Computed values

compound  symmetry  system  observed  method  result
Ag3 Al4 Cu1 La2  No. 115  point defect Ga_Al (site 2 of 3), with 25% gallium  -  HSE12s  electronic density of states near the Fermi level (within about 0.4 eV) 0.533 states/eV per atom
In1 Pd4 Sc2 Y1  No. 166  point defect Hf_Y, 1 out of 4  -  HISS  electronic density of states near the Fermi level (within about 0.4 eV) 0.423 states/eV per atom
L21 TaCo2Al  -  -  ordered moment = 0.75 μB (for Co)  optB88-vdW  electronic density of states near the Fermi level (within about 0.4 eV) 0.536 states/eV per atom; spin polarization P close to the Fermi level -0.40 %; largest on-site spin moment 0.984 μ_B
Ag1 Mg5 Rh1  No. 123  -  -  v2-sregTM  electronic density of states near the Fermi level (within about 0.4 eV) 0.410 states/eV per atom
S3 Sr1 Y2  No. 164  point defect P_S (next to 6 Y), 1 out of 12  -  vdW-DF3-opt2  electronic density of states near the Fermi level (within about 0.4 eV) 0.303 states/eV per atom
As1 Sb3 Zr5  No. 193  -  -  mBEEF  electronic density of states near the Fermi level (within about 0.4 eV) 0.518 states/eV per atom
B1 Mg2 Pt6  No. 225  neutral point defect V_B, supercell of 36 atoms  -  AM05  electronic density of states near the Fermi level (within about 0.4 eV) 0.627 states/eV per atom
ZrTaCr2O8  Cmmm  S substituting for O (next to 2 Cr and 1 Ta), 1 in 16  -  r2SCAN meta-GGA  electronic density of states near the Fermi level (within about 0.4 eV) 0.194 states/eV per atom; spin polarization P close to the Fermi level 99.89 %; net spin magnetisation per cell 10 μ_B; largest on-site spin moment 2.373 μ_B
MoNi9Ga2  P4/mmm  neutral Ga-on-Mo antisite, 48-atom cell  -  r2SCAN+SOC  electronic density of states near the Fermi level (within about 0.4 eV) 0.750 states/eV per atom
Mg2In9Ga  P4/mmm  -  -  LDA (VWN)  electronic density of states near the Fermi level (within about 0.4 eV) 0.474 states/eV per atom
Al1 Au1  No. 63  -  -  TM  electronic density of states near the Fermi level (within about 0.4 eV) 0.257 states/eV per atom
ordered RhGa0.25Al0.75  No. 123  -  -  DFT-LDA  electronic density of states near the Fermi level (within about 0.4 eV) 0.380 states/eV per atom
Bi1 C1 Sc2 Y1  No. 10  -  -  DFT (PBEsol)  electronic density of states near the Fermi level (within about 0.4 eV) 0.739 states/eV per atom
Ge1 Ta1 V1  No. 62  point defect Zr_V, with 25% zirconium  -  DFT (PBEsol)  electronic density of states near the Fermi level (within about 0.4 eV) 0.429 states/eV per atom
Ge1 In1 Rh8 Sc4 Zn2  No. 12  -  -  DFT-LDA  electronic density of states near the Fermi level (within about 0.4 eV) 0.273 states/eV per atom
Ti4VMo  Amm2  -  -  r2SCAN meta-GGA  electronic density of states near the Fermi level (within about 0.4 eV) 1.494 states/eV per atom
TaMo2ReSe8  Pmm2  neutral Mo vacancy (site 1 of 2), 24-atom cell  -  r2SCAN meta-GGA  electronic density of states near the Fermi level (within about 0.4 eV) 0.371 states/eV per atom; spin polarization P close to the Fermi level 4.76 %; largest on-site spin moment 0.348 μ_B
Cu6NbWTe8  P-4m2  neutral Cu vacancy (site 2 of 3), 32-atom cell  -  BEEF-vdW  electronic density of states near the Fermi level (within about 0.4 eV) 0.448 states/eV per atom
Al1 Ga2 Hf2  No. 43  neutral point defect Al_Hf, supercell of 30 atoms  -  DFT (PBEsol)  electronic density of states near the Fermi level (within about 0.4 eV) 0.461 states/eV per atom
HfPdZn2  F-43m  -  -  DFT (PBEsol)  electronic density of states near the Fermi level (within about 0.4 eV) 0.402 states/eV per atom
Co2 Ga3 Ti3  No. 157  neutral point defect Ga_Ti, supercell of 24 atoms  -  HSE06 hybrid DFT  electronic density of states near the Fermi level (within about 0.4 eV) 0.323 states/eV per atom
ordered RhNiAs0.5P0.5  No. 99  point defect Sb_As, 1 out of 4  -  HSE06 hybrid DFT  electronic density of states near the Fermi level (within about 0.4 eV) 0.116 states/eV per atom
Al3 Nb1 Pt12  No. 123  neutral point defect V_Pt (site 1 of 5), supercell of 32 atoms  -  HISS  electronic density of states near the Fermi level (within about 0.4 eV) 0.318 states/eV per atom
Ta1 W8 Zr3  No. 156  -  -  r2SCAN meta-GGA  electronic density of states near the Fermi level (within about 0.4 eV) 0.493 states/eV per atom; mixing enthalpy with respect to P63/mmc TaW2 and P63/mmc ZrW2 -7.937 meV per atom